Calculated properties

The (01-15) surface of HgAsP (R3m) was studied in r2SCAN+rVV10 (remark: may be polar), where its E_surf equals 0.52 J/m2.

Within r2SCAN+U, CrTiSbO₆ (P4₂nm, No. 102) is found to have a computed band-gap energy of 2.13 eV.

Within HSE06, Ag₂BeSiS₄ (I4̄, No. 82) is found to have a computed smallest direct band-gap energy Eg,dir of 3.52 eV and a computed energy gap including spin-orbit interaction of 3.37 eV.

Within RPA on RPBE's orbitals, for r2SCAN's lowest face, HfTiC₂ (R3̄m, No. 166) is found to have a surface energy in the random phase approximation of 2.03 J/m2.

The (011) surface of Ca₃Pd₂Al₉ (Immm, No. 71) was studied in r2SCAN+rVV10 (remark: perhaps lowered by a distortion), where its E_surf equals 1.32 J/m2.

Within r2SCAN, a neutral O vacancy in matsubaraite (Sr₄Ti₅Si₄O₂₂) (C2/m, No. 12) (remark: unsure) is found to have a M_tot(with vacancy) − M_tot(pristine) of 0.00 Bohr magnetons.

Mg₆SiO₈ (Fm3̄m, No. 225) was studied in r2SCAN+U, scaled to measurement, where its Mn²⁺ emission energy (r2SCAN+U) equals 1.63 eV.

spinel ZnGa2O4 (Fd-3m) was studied in PBEsol, where its density equals 6.16 g/cm³ and its E_compound − E_competing phases equals -60 meV/atom. Experiment gives it a density of 6.1544 g/cm³.

Within r2SCAN, TaNbO₅ (Pnma, No. 62) is found to have an ε_elec from r2SCAN of 4.04.

Within r2SCAN, Sc₁₂ZrAl₃ (P6̄m2, No. 187) (remark: the magnetic order is undecided) is found to have a highest magnetic moment on any atom of 0.25 Bohr magnetons, a Js of 0.00 T, a magnitude of the spin polarisation of the Fermi-level density of states of 0.00 % and a lowest energy among non-FM spin configurations, referenced to FM of -1 meV per magnetic atom.

Within r2SCANh, SrMg₁₂Zn₂₃O₃₆ (Cm, No. 8) is found to have a computed band-gap energy of 2.96 eV.

Within r2SCAN+rVV10, Hg₃Cd₈RuSe₁₂ (P1, No. 1) (without spin polarization) is found to have an average volume per atom of 27.7 Å³/atom.

aluminium tantalate (P2/c, No. 13) was studied in r2SCAN+rVV10, where its magnetization M equals 0.00 Bohr magnetons per atom.

The (103) surface of CePt₂In₆Sn (I4/mmm, No. 139) was studied in RPBE, where its E_surf equals 0.65 J/m2.

The (31-1) surface of Sr2Zn2In (C2/c) was studied in r2SCAN, where its E_surf equals 0.66 J/m2.

Within HSE06, Li2TeO3 (C2/c) is found to have a computed band-gap energy of 4.80 eV.

Within HSE06, K₂PtSe₂ (Immm, No. 71) is found to have a computed band-gap energy of 2.00 eV.

Within HSE06, Y₂ZnS₄ thiospinel is found to have a computed smallest direct band-gap energy Eg,dir of 1.64 eV.

NiRhSb6 (C2/m) was studied in r2SCAN, where its G-modulus equals 47 GPa and its elastic modulus (E) equals 120 GPa.

The (20-1) surface of Ga4TiO8 (C2/m) was studied in r2SCAN, where its E_surf equals 0.85 J/m2.

Within HSE06, CaSc2S4 (Pnma) is found to have a computed smallest direct band-gap energy Eg,dir of 2.26 eV.

Within r2SCAN+rVV10, a neutral Mg vacancy in Mg5Te4S (I-4m2) (Mg-rich) is found to have a formation energy E_f of 4.22 eV.

CsBaPS₄ (Pnma, No. 62) was studied in HSE06, where its computed band-gap energy equals 3.47 eV.

Ba₃NbO₆ (P1, No. 1) was studied in r2SCAN, where its average volume per atom equals 17.5 Å³/atom.

X2-Y2SiO5 (C2/c) was studied in DD-RSH-CAM with spin-orbit coupling, where its computed band-gap energy equals 8.25 eV. As measured, Y2SiO5 (C2/c) has an optical gap of 6.69 eV (8 K).

Within DD-r2SCANH with spin-orbit coupling, MgSiAsP (I2₁2₁2₁, No. 24) is found to have a computed band-gap energy of 2.09 eV.

Ag16Cu8PdO4(PO4)7 (P1) was studied in HSE06, where its computed band-gap energy equals 1.01 eV.

YHSe (P6̄m2, No. 187) was studied in r2SCAN, where its G-modulus equals 67 GPa and its elastic modulus (E) equals 160 GPa.

Pd₂Cu₅ (Cmmm, No. 65) was studied in r2SCAN+rVV10, where its magnetization M equals 0.00 Bohr magnetons per atom.

La₃Al₂Sn₂ (Immm, No. 71) was studied in r2SCAN, where its density equals 5.75 g/cm³, its E_compound − E_competing phases equals -5 meV/atom, its cohesive energy equals 4.41 eV/atom and its density of states at the Fermi level equals 0.41 per eV per atom.

Ni2GaAs (P21/c) was studied in HSE06, where its computed band-gap energy equals 0.00 eV.

The (001) surface of Zr₄Sn₂CN (Pmma, No. 51) was studied in r2SCAN, where its E_surf equals 1.49 J/m2.